{"formula": "rhombohedral La2MnNiO6", "sg": "R-3", "xc": "HSE06", "calculated widest band gap in the vicinity of the Fermi level [eV]": 2.657, "calculated HOMO-LUMO gap [eV]": 2.657, "highest spin magnetic moment among all atomic sites [Bohr magnetons]": 2.862, "experiment": "La2MnNiO6 (P21/c): optical gap = 1.42 eV (assuming direct allowed transitions, at an unstated temperature, from a Tauc plot of absorption, on a polycrystal); La2MnNiO6 (double perovskite): ordered moment = 3 μB (ceramic, for Mn, neutron diffraction)"}
{"formula": "wurtzite-derived Mg₂PN₃", "case": "As-on-P substitution, 12.5% As doping", "xc": "LDA", "calculated widest band gap in the vicinity of the Fermi level [eV]": 3.456, "calculated HOMO-LUMO gap [eV]": 3.456, "experiment": "undoped Mg2PN3 (Cmc21): band gap = 5.3 eV (powder, N K-edge X-ray emission and absorption spectroscopy)"}
{"formula": "sillimanite (Al2SiO5)", "sg": "Pnma", "xc": "HISS", "calculated widest band gap in the vicinity of the Fermi level [eV]": 8.371, "calculated HOMO-LUMO gap [eV]": 8.371, "experiment": "band gap = 9.1 eV (single crystal, XPS valence edge plus core-level electron energy loss onset)"}
{"formula": "rocksalt GaN", "sg": "Fm-3m", "case": "Be-on-Ga substitution, sublattice concentration 1/27", "xc": "HSE06", "calculated widest band gap in the vicinity of the Fermi level [eV]": 2.040, "calculated HOMO-LUMO gap [eV]": 0.000, "experiment": "undoped GaN (adamantine): band gap = 3.4 eV (300 K)"}
{"formula": "tetragonal BaAu₂O₂ (barium gold oxide)", "sg": "I4₁/amd", "case": "neutral O vacancy, 30-atom supercell", "xc": "HSEsol", "calculated widest band gap in the vicinity of the Fermi level [eV]": 2.394, "calculated HOMO-LUMO gap [eV]": 2.394}
{"formula": "antiperovskite Rb₃AuO", "case": "neutral Ar interstitial defect, 40-atom supercell", "xc": "B1WC", "calculated widest band gap in the vicinity of the Fermi level [eV]": 1.068, "calculated HOMO-LUMO gap [eV]": 1.068}
{"formula": "VTe2H", "sg": "R3m", "xc": "r2SCAN0", "calculated widest band gap in the vicinity of the Fermi level [eV]": 2.433, "calculated HOMO-LUMO gap [eV]": 2.433}
{"formula": "monoclinic PbCd₅S₂Se₄", "sg": "Cm", "case": "neutral native Pb interstitial, 36-atom supercell", "xc": "DD-PBE0+SOC", "calculated widest band gap in the vicinity of the Fermi level [eV]": 1.086, "calculated HOMO-LUMO gap [eV]": 1.086}
{"formula": "Mg2Hg2ZnS5", "sg": "Cm", "case": "neutral S vacancy (next to 1 Hg, 1 Mg and 2 Zn), 30-atom cell", "xc": "HSE06", "calculated widest band gap in the vicinity of the Fermi level [eV]": 2.570, "calculated HOMO-LUMO gap [eV]": 2.570}
{"formula": "rhombohedral La₂Y₂Zr₃O₁₂ (lanthanum yttrium zirconium oxide)", "sg": "R-3", "xc": "HISS+SOC", "calculated widest band gap in the vicinity of the Fermi level [eV]": 6.625, "calculated HOMO-LUMO gap [eV]": 6.625}
{"formula": "tetragonal GaAl₂N₃ (gallium aluminum nitride)", "sg": "I-4m2", "case": "neutral N vacancy (next to 2 Al and 2 Ga), 54-atom supercell", "xc": "r2SCAN", "calculated widest band gap in the vicinity of the Fermi level [eV]": 2.794, "calculated HOMO-LUMO gap [eV]": 0.000, "experiment": "GaAl2N3 (alloy, P63mc): band gap = 4.87 eV (film, optical transmittance and reflectance)"}
{"formula": "GaAl3P2As2", "sg": "Amm2", "case": "Sn substituting for As, 1 in 8", "xc": "HSE06", "remark": "doubtful", "calculated widest band gap in the vicinity of the Fermi level [eV]": 0.737, "total magnetization of the cell [Bohr magnetons]": 0.000, "highest spin magnetic moment among all atomic sites [Bohr magnetons]": 0.000}
{"formula": "monoclinic BaMg₂MnSe₄ (barium magnesium manganese selenide)", "sg": "P2₁/m", "xc": "N12", "calculated widest band gap in the vicinity of the Fermi level [eV]": 0.639, "calculated HOMO-LUMO gap [eV]": 0.639}
{"formula": "tetragonal Ga₄P₃As", "sg": "I-42m", "case": "Zn-on-Ga substitution, 25% Zn doping", "xc": "HSE06", "calculated widest band gap in the vicinity of the Fermi level [eV]": 1.743, "calculated HOMO-LUMO gap [eV]": 0.000, "experiment": "GaP0.75As0.25 (alloy, F-43m): band gap = 2.12 eV (300 K, indirect, single-crystal epitaxial film, optical measurement)"}
{"formula": "monoclinic Gd₂SiO₅", "sg": "P2₁/c", "case": "N-on-O substitution (site 2 of 5), sublattice concentration 1/20", "xc": "HSE06", "calculated widest band gap in the vicinity of the Fermi level [eV]": 3.235, "calculated HOMO-LUMO gap [eV]": 2.475, "total magnetization of the cell [Bohr magnetons]": 57, "highest spin magnetic moment among all atomic sites [Bohr magnetons]": 6.959, "experiment": "undoped Gd2SiO5 (P21/c): band gap = 5.95 eV"}
{"formula": "monoclinic KCr₃S₅ (potassium chromium sulfide)", "sg": "C2/m", "xc": "HSE06", "remark": "not the ground state", "calculated widest band gap in the vicinity of the Fermi level [eV]": 1.738, "calculated HOMO-LUMO gap [eV]": 1.738, "highest spin magnetic moment among all atomic sites [Bohr magnetons]": 3.000}